Calculated properties

MgCd2SeTe2 (#8) by GGA-PBEsol → a-axis length 14.84 angstrom, b 4.486 angstrom, cell length c 6.309 angstrom, density ρ 5.094 g/cc, mean nearest-neighbour distance 2.669 angstrom, conventional unit-cell parameter β 115.1 degrees
K3LiCr2O8 (#164) by r²SCAN (remark: doubtful) → m_h* (harmonic average over directions) 3.567 mₑ
TaS4 (#124) by WC → ΔH_f -0.66 eV/atom
ScGe2SbTe5 (#156), -0.5% strain applied along the [1-100] axis by rev-vdW-DF2 → volume per atom 29.1 A^3/atom
tetragonal yttrium oxide chloride (#129) by GGA-PBEsol → compression modulus 87 GPa
Mn3Sn (#194) by GGA-PBE (remark: doubtful) → electronic density of states near the Fermi level (within about 0.2 eV) 0.779 states/eV per atom, spin polarization near E_F -7.83 %
MnTe (manganese monotelluride) (#194) by GGA-PBE (remark: doubtful) → electronic density of states near the Fermi level (within about 0.2 eV) 0.329 states/eV per atom
CdCoO3 (#123), P4/mbm symmetry prior to optimization by GGA-PBEsol → magnetic moment per atom 0.46 μB/atom
CoVO4 (#65), biaxial ε_∥ = +2%, (100) plane by LAK → calculated band gap E_g 0.00 eV
pyrochlore scandium digermanate, biaxial ε_∥ = -0.8%, (111) plane by GGA-PBEsol → a-axis length 9.591 angstrom, density ρ 5.228 g/cc, mean nearest-neighbour distance 1.929 angstrom, shortest Ge nearest-neighbour distance 1.871 angstrom, first-shell Ge bond distance (max.) 1.892 angstrom, perpendicular strain ε_⊥ along the (111) normal 0.647 %
MnPdPt3Ni3 (#99) by SevenNet-l3i5 (machine-learned potential) → compression modulus 137 GPa
VW2NbS8 (#25) by DFT-LDA → electronic density of states near the Fermi level (within about 0.4 eV) 0.389 states/eV per atom
Sr2TiSnO6 (#123), keeping the Ba2TiSnO6 lattice by GGA-PBE → calculated direct gap E_g,dir 2.274 eV
Te (tellurium) (#221), at 4 GPa by AM05 → volume per atom 29.5 A^3/atom [lab value: Te (P3221) at ambient pressure: volume 33.77 Å³/atom (diffraction)]
infinite-layer CaCuO2, biaxial ε_∥ = +3.6%, (001) plane by r²SCAN → electronic density of states near the Fermi level (within about 0.2 eV) 0.188 states/eV per atom, average Fermi velocity 6.382 10⁵ m/s
MgCu5S3Se3 (P3m1) by GGA-PBEsol → volume per atom 19.2 A^3/atom
demicheleite-(Cl) (BiSCl) (Pnma) by DFT-LDA → electron effective mass m* 0.71 mₑ
Fe2PtCo (#47) by SCAN → magnetic moment per atom 2.00 μB/atom
Ca2LaCP (#99) by GGA-PBEsol → volume per atom 24.6 A^3/atom
CoTe (cobalt monotelluride) (#194), keeping the CrTe lattice by DFT-LDA → magnetic moment per atom 0.66 μB/atom
AlIn2GaO6 (#146) by GGA-PBEsol → calculated band gap E_g 2.32 eV
HfSn3Se8 (#164) by PBE+D3(BJ) (remark: doubtful: the gap is so narrow that the bands may be crossed or inverted) → calculated band gap E_g 0.06 eV
LiZn3B (P6/mmm) by MACE-MPA-0 (machine-learned potential) → ΔH_f 0.24 eV/atom
gamma-CuTi-type ZrAg by r²SCAN → θ_D^el 305.1 K